Simulation summary

Calculations on trigonal In2BAs3 (space group P3m1, #156) with MACE-MPA-0 (machine-learned potential) yield a volume of 25 Å³ per atom.

With r2SCAN, we obtain for cubic manganese copper antimonide (MnCuSb) (space group F-43m, #216) (on the lattice of MnPtSb) a bulk modulus of 61 GPa. Experimentally, unstrained MnCuSb (F-43m) has a bulk modulus of 58.2 GPa (powder, synchrotron XRD in a diamond anvil cell).

With PET-OMat-S (machine-learned potential), we obtain for tetragonal LaBi2O4Cl (space group P4/mmm, #123) a lowest optical phonon at the zone centre (negative if imaginary) of 43.95 cm⁻¹.

Calculations on trigonal TiSi7C8 (space group P3m1, #156) with SevenNet-0 (machine-learned potential) yield a formation energy of -0.3 eV per atom.

Calculations on hexagonal scandium zinc carbide (ScZn3C2) (space group P6/mmm, #191) (on the lattice of LaZn3C2) with r2SCAN+rVV10 yield a calculated band gap of 0.0 eV.

Calculations on monoclinic ordered Cs0.5Rb0.5Cl4 (space group Pc, #7) (+1.5% biaxial strain in the (100) plane) with HSE06@PBE yield a calculated smallest direct gap of 3.872 eV.

Calculations on cubic Ba2BiTaO6 with AM05 yield a calculated band gap of 2.6 eV. Experiment gives Ba2BiTaO6 (R-3) a band gap of 3.2 eV (film, 40 nm, optical absorption).

With PBE, we obtain for an ultrathin sheet of Sb2Se2Te (remark: doubtful) an electron affinity of 4.3 eV.

With PBE, we obtain for monoclinic MnCoTe2S2 (space group Pm, #6) (+3.6% biaxial strain in the (001) plane) (remark: doubtful) a net magnetic moment of 0.3 μB per atom.

Calculations on Li2NiMn3O8 (space group R-3m) with PBE (remark: not the ground state) yield a volume of 10 Å³ per atom.

Calculations on monoclinic ordered PdTe0.5Se1.5 (space group Pc, #7) (-3% biaxial strain in the (001) plane) with optB88-vdW yield a density of states within about 0.4 eV of the Fermi level of 0.506 states/eV per atom.

With PBEsol, we obtain for beta-Fe2PO5 (at 2.5 GPa) a volume of 11 Å³ per atom. In experiments on Fe2PO5 (I41/amd) at ambient pressure, the volume is 11.13 Å³/atom (17 K, diffraction).

With PBE, we obtain for wurtzite BP (-0.5% biaxial strain in the (0001) plane) a mean electron effective mass of 0.35 electron masses. As measured, unstrained BP (zincblende, F-43m) has an electron mass of 0.67 m_e (300 K).

Calculations on orthorhombic CrW2CN2 (space group Amm2, #38) (+1% uniaxial strain along [100]) with r2SCAN yield a volume of 10 Å³ per atom.

With GFN1-xTB (tight binding), we obtain for WZ GaAs (remark: without LO-TO splitting) a highest zone-center phonon frequency of 216 cm⁻¹. As measured, GaAs (P63mc) has a highest zone-centre phonon of 267 cm⁻¹ (nanostructure, Raman scattering at room temperature).

Calculations on otavite (CdCO3) (space group R-3c) (+0.75% biaxial strain in the (10-10) plane) with PET-OMAD-S (machine-learned potential) yield a volume of 12 Å³ per atom. When unstrained CdCO3 (R-3c) is measured, the volume is 11.39 Å³/atom (diffraction).

Calculations on rhombohedral ordered Ge0.2Si0.8 (space group R-3m, #166) with GFN1-xTB (tight binding) yield a volume of 22 Å³ per atom.

Calculations on trigonal titanium tungsten carbide (TiWC) (space group P3m1, #156) with PBEsol yield a calculated band gap of 0.0 eV.

Calculations on rhombohedral Mg2HfSiO6 (space group R3, #146) with PBE yield a mean electron effective mass of 0.55 electron masses.

Calculations on Hf2ZrGeO8 (space group R3m) with SevenNet-0 (machine-learned potential) yield a volume of 11 Å³ per atom.

With GFN1-xTB (tight binding), we obtain for trigonal ordered MoS1.5Se0.5 (space group P3m1, #156) (+3% biaxial strain in the (0001) plane, other dimensions held) (remark: doubtful: it relaxed to a cell whose proportions differ from the given one's by over 8%) a hole mass (harmonic mean over directions) of 1.278 m_e, an energy relative to the unstrained cell of 17.85 meV/atom and a mean in-plane stress, positive in tension of 4.888 GPa.

Calculations on Na2TaNbO6 (space group P4/m) (+1% biaxial strain in the (001) plane) with PBE yield a lattice constant a of 5.598 Å, a lattice constant c of 3.974 Å, a density of 5.545 g/cm³, a mean distance to the nearest neighbour of 2.114 Å, a shortest distance from Na to its first shell of neighbours of 2.590 Å and a longest distance from Na to its first shell of neighbours of 3.038 Å.

With AM05, we obtain for orthorhombic titanium vanadium niobium oxide (TiV2NbO8) (space group Cmm2, #35) a density of states within about 0.4 eV of the Fermi level of 0.399 states/eV per atom, a spin polarisation near the Fermi level of 77.86 % and a largest spin moment on one atom of 1.366 μB.

With PBEsol, we obtain for orthorhombic zirconium titanium indium carbide (Zr3Ti3In2C2) (space group Pmmm, #47) (remark: doubtful: it includes the strain energy of another functional's geometry) an energy relative to the P-4m2 order of -30.08 meV/atom.

With PBE, we obtain for ZrVSiGe (space group Pmm2) (+1.2% biaxial strain in the (001) plane) a volume of 17 Å³ per atom.

Calculations on 27R-SiC (space group R3m, #160) (-2.4% uniaxial strain along [1-100]) with PBEsol yield a lattice constant a of 3.029 Å, a lattice constant c of 68.16 Å, a density of 3.270 g/cm³, a mean distance to the nearest neighbour of 1.863 Å, a shortest distance from Si to its first shell of neighbours of 1.863 Å and a longest distance from Si to its first shell of neighbours of 1.892 Å. In the lab, unstrained SiC (27R, R3m) shows a = 3.073, c = 67.86 Å and a density of 3.21 g/cm³.

Calculations on cubic intermetallic Mg2Pb (space group Fm-3m, #225) with r2SCAN (remark: doubtful: the gap is so narrow that the bands may be inverted) yield a mean electron effective mass of 0.22 electron masses. Experiment gives it an electron mass of 0.04 m_e.

Calculations on orthorhombic Se (space group Pmma, #51) with PBE yield a volume of 24 Å³ per atom. In the lab, Se (P21/c) shows a volume of 30.13 Å³/atom (diffraction).

With PBEsol, we obtain for Cu3Sn (space group P63/mmc) (-2% biaxial strain in the (0001) plane) a calculated band gap of 0.0 eV. Experiment gives unstrained Cu3Sn (phase not stated) a band gap of 0 eV (a metal, no gap).

Calculations on an ultrathin sheet of tin selenide (SnSe2) with r2SCAN yield a lattice constant a of 3.831 Å, a mean distance to the nearest neighbour of 2.715 Å and a height between the outermost atoms of 3.147 Å.

Calculations on rhombohedral molybdenum sulfide (Mo4S3) (space group R-3m, #166) with PBE+D3(BJ) yield a volume of 15 Å³ per atom.

With PBE, we obtain for an ultrathin sheet of ordered HfTe1.5S1.5 (+1% biaxial strain in its plane) a work function of 4.8 eV.